Computed values

Compound & Symmetry & Case & Functional & Remark & Result & experiment \\
\hline
Fe2NiZnP & P4/mmm & - & SOGGA & not the ground state & computed electronic band gap 0.00 eV & - \\
Zn$_2$SiO$_4$-II & - & at 5 GPa & r²SCANh & - & computed minimum direct band gap 4.525 eV & Zn2SiO4 (willemite, R-3) at ambient pressure: band gap = 5.4 eV \\
Ti$_3$Ru$_3$IrPt$_2$Sn$_3$ & Imm2 & +0.75% uniaxial strain along [100] & GGA-PBEsol & - & E$_{strained}$ − E$_{unstrained}$ 0.395 meV atom⁻¹; σ$_{uniaxial}$ (tensile > 0) 1.121 GPa & - \\
ScPd$_2$Ga$_4$ & R-3m & +2% uniaxial strain along [11-20] & HSE & - & V/N 16.9 A^3/atom & - \\
YPd$_5$Al$_4$ & P4/mmm & on the lattice of ScPd5Al4 & r²SCAN & - & nearest-neighbor distance averaged over all atoms 2.636 angstrom; ⟨d$_{NN}$⟩ (Y site, 14-fold coordination) 3.094 angstrom & - \\
hcp Ar & P63/mmc & - & r²SCAN+D3(BJ) & - & shear modulus (VRH average) 1.91 GPa; Young's modulus (Voigt–Reuss–Hill average) 4.77 GPa; total energy with respect to the face-centered cubic phase 0.00 meV atom⁻¹; ν$_H$ 0.248 & Ar (solid, Fm-3m): shear modulus = 1 GPa (76.8 K, Hill average of single-crystal elastic constants), Young's modulus = 3.5 GPa (0 K), Poisson's ratio = 0.25 (0 K, sonic) \\
FeB-type MnB & Pnma & -1.5% uniaxial strain along [010] & PBEsol+DMFT & - & largest persistent d-electron local moment in the paramagnet 1.104 μB; max. d-shell μ$_{inst}$ 2.162 μB; mass enhancement m*/m 2.651 & - \\
AsOF & P2$_1$/c & - & vdW-DF3-opt2 & - & V/N 15.9 A^3/atom & - \\
Hf2SnGeO8 & I-4m2 & - & B3PW91 & - & computed electronic band gap 5.25 eV & - \\
Sr$_2$Ni$_3$ZnGe$_4$ & P-4m2 & - & r²SCAN & - & theoretical density 6.608 g cm⁻³; nearest-neighbor distance averaged over all atoms 2.599 angstrom; a 4.226 angstrom; unit-cell edge length c 9.949 angstrom; average distance from the Ni site to its first coordination shell 2.447 angstrom & - \\
C$_6$Cl$_2$N$_4$S$_2$ & P2$_1$/c & - & r²SCAN+D3(BJ)-ATM & - & V/N 15.4 A^3/atom & volume = 15.53 Å³/atom (293 K, diffraction) \\
Ba2HfOS3 & Immm & - & MN15-L & - & hole conductivity effective mass (directional harmonic mean) 0.701 m_0 & - \\
B1 BaS & - & +2.4% biaxial strain in the (111) plane, other dimensions held & GW (G0W0@HSE06) & - & computed electronic band gap 3.94 eV & unstrained BaS (rock salt, Fm-3m): band gap = 3.8 eV \\
MoPt$_2$Se$_5$Te & Cm & - & optB88-vdW & doubtful: it includes the strain energy of another functional's geometry & formation enthalpy -0.26 eV per atom & - \\
K5H4F & R-3m & - & vdW-DF3-opt2 & - & V/N 21.2 A^3/atom & - \\
Mg$_3$Nb$_6$O$_{11}$ & P-3m1 & -2.25% biaxial strain in the (0001) plane & r²SCAN & - & V/N 11.5 A^3/atom & unstrained Mg3Nb6O11 (P-3m1): volume = 11.80 Å³/atom (diffraction) \\
FeGa3 & P42/mnm & +1.5% uniaxial strain along [100] & GLLB-SC & - & electron band mass 1.11 m_0 & - \\
PdRuSi$_2$ & P4mm & on the lattice of NiPdSi2 & r²SCAN & - & density of electronic states g(E) within roughly 0.2 eV on either side of the Fermi level 0.568 states/eV per atom; mean magnitude of the group velocity on the Fermi surface 2.663 10⁵ m/s & - \\
MgTeMoO6 & P21212 & +2% biaxial strain in the (001) plane & r²SCAN+rVV10 & - & V/N 13.2 A^3/atom & unstrained MgTeMoO6 (P21212): volume = 13.12 Å³/atom (296 K, diffraction) \\
Ta$_3$NbFe$_4$Co$_4$Ga$_4$ & P-43m & +3% biaxial strain in the (111) plane & MVS & - & magnetization M 0.64 μB/atom & - \\
C2H6N10S2 & P-1 & -0.5% biaxial strain in the (001) plane & r²SCAN+D3(BJ) & - & E$_{strained}$ − E$_{unstrained}$ 0.079 meV atom⁻¹; average in-plane stress (σ$_{xx}$ + σ$_{yy}$)/2 (tensile > 0) -0.258 GPa & - \\
Zr6VSb2 & P-62m & - & r²SCAN & - & formation enthalpy -0.50 eV per atom & - \\
Ni$_5$MgAs & P4/mmm & - & rMS-RPBEl & - & density of electronic states g(E) within roughly 0.2 eV on either side of the Fermi level 0.886 states/eV per atom & - \\
Pt$_5$NiGeSi$_2$ & I-4m2 & - & PBEsol+DMFT & - & computed electronic band gap 0.00 eV & - \\
Tl$_2$FeSe$_2$ & Ibam & - & GGA-PBEsol & not the ground state; doubtful: it relaxed to a cell whose proportions differ from the given one's by over 8%; without LO-TO splitting & maximum zone-center phonon frequency (no LO-TO splitting) 254 cm⁻¹ & - \\
ZrMn$_2$ & Fd-3m & - & r²SCAN & - & maximum local spin moment 2.009 μB & - \\
SrCrO2 & P4/mmm & - & GGA-PBEsol & not the ground state & theoretical density 5.371 g cm⁻³; nearest-neighbor distance averaged over all atoms 2.108 angstrom; a 3.874 angstrom; unit-cell edge length c 3.535 angstrom; ⟨d$_{NN}$⟩ (Cr site, 4-fold coordination) 1.937 angstrom & - \\
Ta$_6$Mo & I4/mmm & - & GGA-PBEsol & - & density of electronic states g(E) within roughly 0.2 eV on either side of the Fermi level 1.161 states/eV per atom & - \\
TaMo & C2/m & - & HSEsol & - & density of electronic states g(E) within roughly 0.2 eV on either side of the Fermi level 0.530 states/eV per atom & - \\
BaScGeF & P4/nmm & - & PET-MAD-S 1.6 (machine-learned potential) & - & shear modulus (VRH average) 22.95 GPa; Young's modulus (Voigt–Reuss–Hill average) 59.10 GPa; C$_{11}$ 93.15 GPa; C$_{12}$ 20.99 GPa; C$_{13}$ 34.45 GPa; C$_{33}$ 57.19 GPa & - \\
AgAlTe$_2$ & Cm & - & r²SCAN & - & density of electronic states g(E) within roughly 0.4 eV on either side of the Fermi level 0.132 states/eV per atom; energy relative to the I-42d ordering 127.0 meV atom⁻¹ & - \\
LaCoRhPt$_3$ & Imma & - & r²SCAN & not the ground state; doubtful: two programs disagree under PBEsol & maximum local spin moment 2.189 μB & - \\